Calculated properties

Compound & Symmetry & Case & Functional & Remark & Result & expt. \\
\hline
Ba$_{4}$NaB$_{3}$N$_{6}$ & Im-3m, #229 & - & DFT (LDA) & - & formation energy from the elements -1.43 eV/atom & - \\
ZnSnMg$_{2}$O$_{4}$ & Pmm2, #25 & - & SCAN0 & - & calculated bandgap energy 2.57 eV & - \\
Cd3HgMn2Te6 & P3m1 & - & DFT-r2SCAN & not the ground state & softest optical mode frequency at q = 0 (negative if unstable) 16.75 cm⁻¹ & - \\
In$_{2}$Ni$_{2}$Sr & I4/mmm, #139 & - & DFT-r2SCAN & - & DOS near E$_{F}$ (about ±0.2 eV) 0.670 states/eV per atom; Drude plasma energy ħω_p averaged over directions 5.206 eV; ħω_p,ab 5.376 eV; Drude plasma frequency for light polarized along c 4.848 eV; (ρλ)_avg over directions 11.26 10⁻¹⁶ Ω m²; (ρλ)_ab 10.45 10⁻¹⁶ Ω m² & - \\
BiAlBa$_{2}$O$_{6}$ & Fm-3m, #225 & - & HSEsol & - & atomic volume 12.9 Å³/atom & - \\
IrPt2Cu & Pmmm & - & OFR2 & - & atomic volume 14.1 Å³/atom & - \\
ZnNiY$_{2}$Si$_{2}$ & Pmm2, #25 & at 10 GPa & r²SCAN+rVV10 & - & atomic volume 17.0 Å³/atom & - \\
TiZn$_{2}$O$_{4}$ & Fd-3m, #227 & - & DFT-r2SCAN & - & formation energy from the elements -2.32 eV/atom & formation enthalpy -1650 kJ/mol, or -2.443 eV/atom (298 K, experimental value quoted from Kubaschewski's tables) \\
CdAu$_{2}$GeSe$_{2}$S$_{2}$ & P1, #1 & - & rev-vdW-DF2 & - & hole effective mass m$_{h}$* harmonically averaged over directions 0.671 m₀ & - \\
W$_{2}$MoTa & P2/m, #10 & - & r²SCAN+SOC & - & formation energy from the elements -0.08 eV/atom & - \\
ZnBaH$_{2}$O$_{2}$At$_{2}$ & Cm, #8 & - & DFT-r2SCAN & - & calculated E$_{g}$^dir 2.834 eV & - \\
γ-Ni$_{2}$SiO$_{4}$ & - & -0.8% (110) biaxial strain & rigid-ion Morse (force field) & - & atomic volume 9.4 Å³/atom & unstrained Ni2SiO4 (Fd-3m): volume 9.30 Å³/atom (293 K, diffraction) \\